| Crystal | Space group | Case | Functional | Result | measured |
|---|---|---|---|---|---|
| triclinic CsLiTeBr5Cl | P1, #1 | - | SevenNet-l3i5+D3(BJ) (machine-learned potential) | shear modulus (Hill average) 4.77 GPa; Young's modulus (Hill average) 12.63 GPa; highest zone-centre vibration of the computed cell 279.8 cm⁻¹; energy of mixing from CsLiTeCl6 and CsLiTeBr6 in the P312 structure -3.845 meV/atom; Poisson's ratio (Hill average) 0.324; longitudinal speed of sound in a polycrystal 2.281 km/s | - |
| hexagonal Ti6ZnTe2 | P-62m, #189 | - | MN15-L | density of states within about 0.4 eV of the Fermi level 0.740 states/eV per atom | - |
| Rb2LiVS4 | Fddd | (010) surface, 6.5 Å film | DFT-LDA | electron affinity 3.2 eV | - |
| cubic lead disulfide | Pa-3, #205 | - | PET-MAD-S 1.6 (machine-learned potential) | formation energy -0.4 eV per atom | - |
| orthorhombic SrHN(0 0 1) surface | Cmcm, #63 | thickness t = 10.8 Å | DFT-LDA | electron affinity 1.8 eV | - |
| W2Mo2Ru10AgIr | Imm2 | - | r²SCAN+D3(BJ)-ATM | volume 14 Å³ per atom | - |
| FrRbSb3 | Fmmm | neutral Fr-on-Rb antisite, 30-atom cell | HSE06 hybrid DFT | mean outward shift of the defect site's first shell of neighbours 0.065 Å; largest shift of a host atom 0.098 Å | - |
| wurtzite cadmium(II) telluride | - | S_{Te}, 1 in every 18 substituted | r²SCAN+rVV10 | calculated widest gap near the Fermi level 1.161 eV; calculated gap between filled and empty levels 1.161 eV | CdTe (P63mc): band gap = 1.47 eV (film, UV-Vis absorption) |